compound; space group; system; observed; method; result
MgCd₂SnO₄; Amm2, #38; uniaxial strain ε = -2% along [010]; -; LAK; m_h* (harmonic average over directions) 0.627 m_0
BiMnS₃; C2/m, #12; -; -; r²SCANh; net magnetization 0.00 μ_B/atom
MnFeNi₂; Imm2, #44; -; -; PET-OMat-S (machine-learned potential); "Hill-averaged shear modulus G_H 92.89 GPa; Hill-averaged Young's modulus 182.9 GPa; Hill-averaged Poisson ratio -0.015; longitudinal sound velocity v_l (polycrystalline) 4.617 km/s; transverse sound velocity v_t of the polycrystalline aggregate 3.289 km/s; Debye characteristic temperature from elastic data 476.4 K"
tetragonal LaOBiS₂; -; -; band gap 1.1 eV (layered BiS2-type, ceramic, 300 K, ultraviolet photoemission); HSE06@PBE; computed smallest direct gap 1.268 eV